Calculated properties

According to PBEsol+DMFT at 600 K with a fixed double counting, paramagnetic, CsFe2P4 (I4/mmm) (double counting: fixed, bands: pbesol, kelvin: 600) has a DMFT gap in the paramagnetic phase of 0.0 eV, an effective mass enhancement from dynamical mean-field theory of 1.32, a Sommerfeld coefficient γ per formula unit from DMFT of 7.8 mJ/(mol K²), a largest PM-state long-lived site magnetic moment along one axis calculated with DMFT of 0.29 μ_B and a largest instantaneous local magnetic moment along one axis from DMFT of 1.72 μ_B.
According to PBEsol+DMFT at 600 K with J = 0.88 eV and a fixed double counting, paramagnetic, CrNb8S8Ta7 (P4mm) (j: 0.88, double counting: fixed, bands: pbesol, kelvin: 600) has a DMFT gap in the paramagnetic phase of 0.0 eV, an effective mass enhancement from dynamical mean-field theory of 1.16, a Sommerfeld coefficient γ per formula unit from DMFT of 51.9 mJ/(mol K²), a largest PM-state long-lived site magnetic moment along one axis calculated with DMFT of 0.74 μ_B and a largest instantaneous local magnetic moment along one axis from DMFT of 2.26 μ_B.
At the r²SCAN+DMFT at 600 K with J = 0.3 eV and a fixed double counting, paramagnetic level, CoFe2Sb3Ta2V (P3m1) (j: 0.3, double counting: fixed, bands: r2scan, kelvin: 600) shows a DMFT gap in the paramagnetic phase of 0.0 eV, an effective mass enhancement from dynamical mean-field theory of 1.49, a Sommerfeld coefficient γ per formula unit from DMFT of 45.6 mJ/(mol K²), a largest PM-state long-lived site magnetic moment along one axis calculated with DMFT of 0.67 μ_B and a largest instantaneous local magnetic moment along one axis from DMFT of 1.77 μ_B.
According to PBEsol+DMFT at 600 K with a fixed double counting, paramagnetic, Co11Ni2Pd3 (Pm-3m) (double counting: fixed, bands: pbesol, kelvin: 600) has a DMFT gap in the paramagnetic phase of 0.0 eV, an effective mass enhancement from dynamical mean-field theory of 6.43, a Sommerfeld coefficient γ per formula unit from DMFT of 644.3 mJ/(mol K²), a largest PM-state long-lived site magnetic moment along one axis calculated with DMFT of 1.61 μ_B and a largest instantaneous local magnetic moment along one axis from DMFT of 1.88 μ_B.
According to r²SCAN+DMFT at 600 K with a fixed double counting, paramagnetic, Ti4FeC5 (I4/m) (double counting: fixed, bands: r2scan, kelvin: 600) has a DMFT gap in the paramagnetic phase of 0.0 eV, an effective mass enhancement from dynamical mean-field theory of 1.50, a Sommerfeld coefficient γ per formula unit from DMFT of 18.0 mJ/(mol K²), a largest PM-state long-lived site magnetic moment along one axis calculated with DMFT of 0.70 μ_B and a largest instantaneous local magnetic moment along one axis from DMFT of 1.81 μ_B.
At the r²SCAN+DMFT at 600 K with a fixed double counting, paramagnetic level, Co5N6Ti7 (P4/mmm) (double counting: fixed, bands: r2scan, kelvin: 600) shows a DMFT gap in the paramagnetic phase of 0.0 eV, a largest PM-state long-lived site magnetic moment along one axis calculated with DMFT of 1.47 μ_B and a largest instantaneous local magnetic moment along one axis from DMFT of 1.79 μ_B.
According to r²SCAN+DMFT at 600 K with a fixed double counting, paramagnetic, FeGa7Mn2N10 (P-4m2) (double counting: fixed, bands: r2scan, kelvin: 600) has a DMFT gap in the paramagnetic phase of 0.0 eV, a largest PM-state long-lived site magnetic moment along one axis calculated with DMFT of 1.78 μ_B and a largest instantaneous local magnetic moment along one axis from DMFT of 2.53 μ_B.
At the r²SCAN+DMFT at 600 K with a fixed double counting, paramagnetic level, CoRhSi (Pnma) (double counting: fixed, bands: r2scan, kelvin: 600) shows a DMFT gap in the paramagnetic phase of 0.0 eV, an effective mass enhancement from dynamical mean-field theory of 1.50, a Sommerfeld coefficient γ per formula unit from DMFT of 8.1 mJ/(mol K²), a largest PM-state long-lived site magnetic moment along one axis calculated with DMFT of 0.30 μ_B and a largest instantaneous local magnetic moment along one axis from DMFT of 1.37 μ_B.
According to PBEsol+DMFT at 600 K with a fixed double counting, paramagnetic, Al6C6Cr8ScZr3 (Cm) (double counting: fixed, bands: pbesol, kelvin: 600) has a DMFT gap in the paramagnetic phase of 0.0 eV, an effective mass enhancement from dynamical mean-field theory of 1.43, a Sommerfeld coefficient γ per formula unit from DMFT of 68.7 mJ/(mol K²), a largest PM-state long-lived site magnetic moment along one axis calculated with DMFT of 0.51 μ_B and a largest instantaneous local magnetic moment along one axis from DMFT of 2.00 μ_B.
According to r²SCAN+DMFT at 600 K with a fixed double counting, paramagnetic, C6CrGa5Nb12 (Amm2) has a DMFT gap in the paramagnetic phase of 0.0 eV, an instantaneous local moment (DFT+DMFT) of 3.01 μ_B and a long-time μ_loc (DMFT) of 2.30 μ_B.
At the r²SCAN+DMFT at 600 K with a fixed double counting, paramagnetic level, AsCCr3 (Cmcm) (double counting: fixed, bands: r2scan, kelvin: 600) shows a DMFT gap in the paramagnetic phase of 0.0 eV, a long-time μ_loc (DMFT) of 1.38 μ_B and an instantaneous local moment (DFT+DMFT) of 2.31 μ_B.
According to r²SCAN+DMFT at 600 K with a fixed double counting, paramagnetic, C7CaCo7Y6 (P42/mmc) (double counting: fixed, bands: r2scan, kelvin: 600) has a DMFT gap in the paramagnetic phase of 0.0 eV, a largest PM-state long-lived site magnetic moment along one axis calculated with DMFT of 0.72 μ_B and a largest instantaneous local magnetic moment along one axis from DMFT of 1.52 μ_B.
According to r²SCAN+DMFT at 600 K with a fixed double counting, paramagnetic, FeCoSb (F-43m) (double counting: fixed, bands: r2scan, kelvin: 600) has a DMFT gap in the paramagnetic phase of 0.0 eV, a largest PM-state long-lived site magnetic moment along one axis calculated with DMFT of 2.50 μ_B and a largest instantaneous local magnetic moment along one axis from DMFT of 2.74 μ_B.
According to PBEsol+DMFT at 600 K with a fixed double counting, paramagnetic, Ti4Cr2AlSn (Pmmm) has a DMFT gap in the paramagnetic phase of 0.0 eV, an instantaneous local moment (DFT+DMFT) of 3.42 μ_B and a long-time μ_loc (DMFT) of 3.00 μ_B.
At the r²SCAN+DMFT at 600 K with a fixed double counting, paramagnetic level, MoMn (Fd-3m) (double counting: fixed, bands: r2scan, kelvin: 600) shows a DMFT gap in the paramagnetic phase of 0.0 eV and a largest instantaneous local magnetic moment along one axis from DMFT of 2.60 μ_B.
At the PBEsol+DMFT at 600 K with a fixed double counting, paramagnetic level, FeGa6Ni4 (Immm) (double counting: fixed, bands: pbesol, kelvin: 600) shows a DMFT gap in the paramagnetic phase of 0.0 eV, an effective mass enhancement from dynamical mean-field theory of 1.67, a Sommerfeld coefficient γ per formula unit from DMFT of 18.7 mJ/(mol K²), a largest PM-state long-lived site magnetic moment along one axis calculated with DMFT of 0.80 μ_B and a largest instantaneous local magnetic moment along one axis from DMFT of 1.86 μ_B.
At the r²SCAN+DMFT at 600 K with a fixed double counting, paramagnetic level, CoMo6Te6 (C2/m) (double counting: fixed, bands: r2scan, kelvin: 600) shows a DMFT gap in the paramagnetic phase of 0.0 eV, a largest PM-state long-lived site magnetic moment along one axis calculated with DMFT of 1.75 μ_B and a largest instantaneous local magnetic moment along one axis from DMFT of 1.87 μ_B.
According to PBEsol+DMFT at 600 K with a fixed double counting, paramagnetic, ScFe3C (Pm-3m) (double counting: fixed, bands: pbesol, kelvin: 600) has a DMFT gap in the paramagnetic phase of 0.0 eV, an effective mass enhancement from dynamical mean-field theory of 2.20, a Sommerfeld coefficient γ per formula unit from DMFT of 40.1 mJ/(mol K²), a largest PM-state long-lived site magnetic moment along one axis calculated with DMFT of 0.83 μ_B and a largest instantaneous local magnetic moment along one axis from DMFT of 1.93 μ_B.
At the PBEsol+DMFT at 600 K with a fixed double counting, paramagnetic level, FeRu3 (P-6m2) shows a DMFT gap in the paramagnetic phase of 0.0 eV, an effective mass enhancement from dynamical mean-field theory of 1.66, a Sommerfeld coefficient γ per formula unit from DMFT of 15.8 mJ/(mol K²), a largest instantaneous local magnetic moment along one axis from DMFT of 2.17 μ_B and a largest PM-state long-lived site magnetic moment along one axis calculated with DMFT of 1.01 μ_B.
At the PBEsol+DMFT at 600 K with a fixed double counting, paramagnetic level, NTiZr2 (Immm) shows a DMFT gap in the paramagnetic phase of 0.0 eV, an effective mass enhancement from dynamical mean-field theory of 1.08, a Sommerfeld coefficient γ per formula unit from DMFT of 7.8 mJ/(mol K²), a largest instantaneous local magnetic moment along one axis from DMFT of 1.55 μ_B and a largest PM-state long-lived site magnetic moment along one axis calculated with DMFT of 0.14 μ_B.
According to r²SCAN+DMFT at 600 K with a fixed double counting, paramagnetic, Fe4Ge7Ru12Ta2V6Zn (F-43m) (double counting: fixed, bands: r2scan, kelvin: 600) has a DMFT gap in the paramagnetic phase of 0.0 eV, a largest PM-state long-lived site magnetic moment along one axis calculated with DMFT of 1.09 μ_B and a largest instantaneous local magnetic moment along one axis from DMFT of 1.89 μ_B.
According to r²SCAN+DMFT at 600 K with a fixed double counting, paramagnetic, Fe2GaRu3 (P4/mmm) (double counting: fixed, kelvin: 600) has a DMFT gap in the paramagnetic phase of 0.0 eV, a largest PM-state long-lived site magnetic moment along one axis calculated with DMFT of 2.40 μ_B and a largest instantaneous local magnetic moment along one axis from DMFT of 2.70 μ_B.
According to PBEsol+DMFT at 600 K with a fixed double counting, paramagnetic, GaMn3V2 (P-3m1) (double counting: fixed, bands: pbesol, kelvin: 600) has a DMFT gap in the paramagnetic phase of 0.0 eV, an effective mass enhancement from dynamical mean-field theory of 2.16, a Sommerfeld coefficient γ per formula unit from DMFT of 33.7 mJ/(mol K²), a largest PM-state long-lived site magnetic moment along one axis calculated with DMFT of 1.29 μ_B and a largest instantaneous local magnetic moment along one axis from DMFT of 2.39 μ_B.
According to PBEsol+DMFT at 300 K with a fixed double counting, paramagnetic, AsV (Cmcm) (double counting: fixed, kelvin: 300) has a DMFT gap in the paramagnetic phase of 0.0 eV, an effective mass enhancement from dynamical mean-field theory of 2.30, a Sommerfeld coefficient γ per formula unit from DMFT of 13.0 mJ/(mol K²), a largest PM-state long-lived site magnetic moment along one axis calculated with DMFT of 0.60 μ_B and a largest instantaneous local magnetic moment along one axis from DMFT of 2.07 μ_B. In the lab, AsV (Pnma) shows a band gap of 0 eV (metallic, no gap).
At the r²SCAN+DMFT at 600 K with a fixed double counting, paramagnetic level, PdGe2 (Pnnm) shows a DMFT gap in the paramagnetic phase of 0.0 eV, an effective mass enhancement from dynamical mean-field theory of 1.01, a Sommerfeld coefficient γ per formula unit from DMFT of 2.5 mJ/(mol K²), a largest instantaneous local magnetic moment along one axis from DMFT of 0.79 μ_B and a largest PM-state long-lived site magnetic moment along one axis calculated with DMFT of 0.01 μ_B.
At the PBEsol+DMFT at 600 K with a fixed double counting, paramagnetic level, Ca2CuN2Ni (P42/mnm) (double counting: fixed, bands: pbesol, kelvin: 600) shows a DMFT gap in the paramagnetic phase of 0.3 eV, a largest PM-state long-lived site magnetic moment along one axis calculated with DMFT of 0.78 μ_B and a largest instantaneous local magnetic moment along one axis from DMFT of 1.09 μ_B.
According to PBEsol+DMFT at 600 K with a fixed double counting, paramagnetic, CoSn (R-3m) (double counting: fixed, bands: pbesol, kelvin: 600) has a DMFT gap in the paramagnetic phase of 0.0 eV, an effective mass enhancement from dynamical mean-field theory of 1.86, a Sommerfeld coefficient γ per formula unit from DMFT of 12.3 mJ/(mol K²), a largest PM-state long-lived site magnetic moment along one axis calculated with DMFT of 0.68 μ_B and a largest instantaneous local magnetic moment along one axis from DMFT of 1.54 μ_B. As measured, CoSn (P6/mmm) has a band gap of 0 eV (metallic, no gap).
According to PBEsol+DMFT at 600 K with a fixed double counting, paramagnetic, Ni3PdH (Pm-3m) (double counting: fixed, kelvin: 600) has a DMFT gap in the paramagnetic phase of 0.0 eV, an effective mass enhancement from dynamical mean-field theory of 2.00, a Sommerfeld coefficient γ per formula unit from DMFT of 38.7 mJ/(mol K²), a largest PM-state long-lived site magnetic moment along one axis calculated with DMFT of 0.30 μ_B and a largest instantaneous local magnetic moment along one axis from DMFT of 1.02 μ_B.
According to r²SCAN+DMFT at 600 K with a fixed double counting, paramagnetic, Fe3HfNbRh (P63mc) has a DMFT gap in the paramagnetic phase of 0.0 eV, a largest instantaneous local magnetic moment along one axis from DMFT of 1.97 μ_B and a largest PM-state long-lived site magnetic moment along one axis calculated with DMFT of 0.73 μ_B.
At the r²SCAN+DMFT at 600 K with a fixed double counting, paramagnetic level, CaCu5-type Fe5Y (P6/mmm) (double counting: fixed, kelvin: 600) shows a DMFT gap in the paramagnetic phase of 0.0 eV.
At the r²SCAN+DMFT at 600 K with a fixed double counting, paramagnetic level, ordered Li2SrFeAlAs2.75P0.25 (Cmm2) (double counting: fixed, bands: r2scan, kelvin: 600) shows a DMFT gap in the paramagnetic phase of 0.0 eV, a largest PM-state long-lived site magnetic moment along one axis calculated with DMFT of 0.90 μ_B and a largest instantaneous local magnetic moment along one axis from DMFT of 2.05 μ_B.
At the PBEsol+DMFT at 600 K, paramagnetic level, Cu3O4 (Fm-3m) (double counting: following, bands: pbesol, kelvin: 600) shows a DMFT gap in the paramagnetic phase of 0.0 eV, an effective mass enhancement from dynamical mean-field theory of 1.41, a Sommerfeld coefficient γ per formula unit from DMFT of 10.6 mJ/(mol K²), a largest PM-state long-lived site magnetic moment along one axis calculated with DMFT of 0.15 μ_B and a largest instantaneous local magnetic moment along one axis from DMFT of 0.84 μ_B.